Q: What does DFT-PBE give for trigonal Y₃Sc₂AlN₆ (#156) (P3m1 order with 21% unlike pairs)?
A: The mean atomic volume is 12.6 Å³/atom.

Task: estimate the DFT-r2SCAN result for tetragonal Ga₄PBi₂Sb (#121) (at 1.5 GPa).
Answer: calculated band-gap energy 0.00 eV

Q: What does DFT-PBEsol give for Sn3GeTe4 (R3m) (remark: doubtful: the gap is so narrow that the bands may be crossed or inverted)?
A: The calculated minimum direct band gap is 0.060 eV.

In experiments on Si3N4 (amorphous), the band gap is 5.0 eV (298 K).
Q: What does PBE+D3(BJ) give for beta-trisilicon tetranitride (started as P63)?
A: The calculated band-gap energy is 4.16 eV.

Task: estimate the DFT-PBE result for GeSn3O8 (P-4m2).
Answer: incompressibility 143 GPa

As measured, Ge (Fd-3m) has a volume of 22.64 Å³/atom (298 K, diffraction).
Task: estimate the revPBE result for hexagonal-diamond Ge (P63/mmc).
Answer: mean atomic volume 25.2 Å³/atom

Q: What does HSE06@PBE give for trigonal Zn₃STe₂ (#156)?
A: The calculated minimum direct band gap is 1.234 eV.

Q: What does PET-OMat-S (machine-learned potential) give for trigonal Mg₂CdZnO₄ (#156) (+1.2% biaxial strain in the (11-20) plane)?
A: The mean atomic volume is 13.6 Å³/atom.

Task: estimate the DFT-PBEsol result for orthorhombic Na₄Mn₄PAs₃ (#25) (no spin).
Answer: mean atomic volume 16.8 Å³/atom

Task: estimate the DFT-PBE result for trigonal PbSi₂CGe₂ (#156).
Answer: incompressibility 71 GPa

Q: What does PET-OMat-S+D3(BJ) (machine-learned potential) give for tetragonal HfZr₄O₁₀ (#87) (+0.75% biaxial strain in the (001) plane)?
A: The mean atomic volume is 11.1 Å³/atom.

Q: What does PBE+D4 give for LiHgB2C2 (P-3m1) (at 6 GPa)?
A: The calculated band-gap energy is 0.00 eV.

Q: What does DFT (LDA) give for ZrSiO4 (F-43m)?
A: The calculated minimum direct band gap is 4.905 eV.

Task: estimate the DFT (LDA) result for trigonal HfZrTiN₃ (#156) (+2% uniaxial strain along [0001]).
Answer: electronic density of states near the Fermi level (within about 0.2 eV) 0.343 states/eV per atom

Task: estimate the DFT-PBEsol result for kesterite Cu₂ZnGeTe₄ (-1.6% biaxial strain in the (001) plane).
Answer: mean atomic volume 26.2 Å³/atom

Q: What does DFT-PBEsol give for monoclinic PbGe₃Se₄ (#8) (+2% biaxial strain in the (010) plane, other dimensions held)?
A: The E_strain is 5.690 meV per atom and the mean in-plane stress (negative in compression) is 1.892 GPa.

Task: estimate the PET-OMat-S+D3(BJ) (machine-learned potential) result for trigonal yttrium trifluoride (YF₃) (#164) (at 12 GPa).
Answer: minimum optical phonon frequency ω_min at the Γ point (imaginary modes negative) 125.2 cm-1

In the lab, ZnSe0.5Te0.5 (alloy, F-43m) shows a band gap of 2.3 eV.
Q: What does HSE06@PBE give for tetragonal Zn₂SeTe (#115)?
A: The calculated band-gap energy is 1.88 eV.

Q: What does DFT-PBE give for monoclinic Zr₂Mo₂Si₃Ge (#6)?
A: The electronic density of states near the Fermi level (within about 0.2 eV) is 0.760 states/eV per atom.

Q: What does PW91 give for Ga3PAs2 (I-4m2)?
A: The electron effective mass is 0.03 m_e.

Q: What does GFN1-xTB (tight binding) give for hexagonal MoSSe (#187) (-2% biaxial strain in the (0001) plane) (remark: doubtful: it relaxed to a cell whose proportions differ from the given one's by over 8%)?
A: The minimum optical phonon frequency ω_min at the Γ point (imaginary modes negative) is 20.85 cm-1.

When HgTe (F-43m) is measured, the volume is 34.01 Å³/atom (diffraction).
Q: What does DFT-PBEsol give for rock-salt mercuric telluride?
A: The mean atomic volume is 27.1 Å³/atom.

Task: estimate the PBEsol0 result for orthorhombic CuSbF₂Br₂ (#31).
Answer: calculated band-gap energy 2.73 eV

Q: What does DFT-PBEsol give for BeSO4 (I-4) (remark: doubtful)?
A: The harmonic average of the effective mass of holes over crystal directions is 4.757 m_e.